First-principles data

A15 Nb₃Pb
functional: r2SCAN+rVV10
net moment: 0.08 μB/atom

B2 NiGa
functional: revPBE
volume: 12.7 Å³/atom
experiment: volume = 12.02 Å³/atom (diffraction)

rock-salt EuTe
functional: r2SCANh
remark: without LO-TO splitting
top optical phonon: 105 cm-1
experiment: EuTe (Fm-3m): highest zone-centre phonon = 109.5 cm⁻¹ (film, 5 K, far-infrared transmission)

tetragonal BaO₂
functional: revPBE+D3
static permittivity: 17.6
experiment: static permittivity = 10.7 (298 K, at 2 MHz)

GdNi in Cmcm
functional: HSE06
net moment: 3.71 μB/atom
experiment: saturation moment per atom = 3.6 μB (orthorhombic CrB type, earlier magnetization measurement)

monoclinic NaSbS2 in C2/c
functional: MS2
volume: 23.8 Å³/atom
experiment: NaSbS2 (P-1): volume = 23.95 Å³/atom (diffraction)

calomel (HgCl), on the r2SCAN+rVV10 structure
functional: LC-ωPBE
theoretical least direct gap: 8.84 eV

alpha-InCl in P213
functional: PBE
volume: 31.2 Å³/atom
experiment: volume = 29.56 Å³/atom (diffraction)

BaCuTeF in P4/nmm
functional: r2SCAN-L
lattice constant a: 4.425 Å
lattice constant c: 9.403 Å
experiment: a = 4.43, c = 9.371 Å (cell quoted from ICSD entry 245624)

CdTe
functional: optB88-vdW
bulk modulus: 38 GPa
experiment: bulk modulus = 42.5 GPa (zincblende, ultrasonic)

TiS3 in P21/m
functional: r2SCAN+D3
energy of formation: -1.15 eV/atom

YRh₂ in Fd3̄m
functional: r2SCAN+rVV10
volume: 17.4 Å³/atom
experiment: volume = 17.49 Å³/atom (diffraction)

CsCuS₆ in P1̄, on the r2SCAN+rVV10 structure
functional: r2SCANh
theoretical least direct gap: 1.83 eV
experiment: band gap = 2.2 eV

wurtzite-stannite Cu2CdGeS4 in Pmn21
functional: r2SCAN-L
energy of formation: -0.49 eV/atom

NiO in Fm3̄m
functional: r2SCAN+rVV10
longitudinal speed of sound: 7.21 km/s
transverse speed of sound: 3.84 km/s
Debye temperature: 612 K
experiment: longitudinal speed of sound = 6.58 km/s (298 K), transverse speed of sound = 3.68 km/s (293 K), Debye temperature = 595 K (NaCl-type, T -> 0 K)

rock-salt RbF in Fm-3m
functional: PBE0
theoretical least direct gap: 8.41 eV
experiment: band gap = 10.0 eV (cubic NaCl)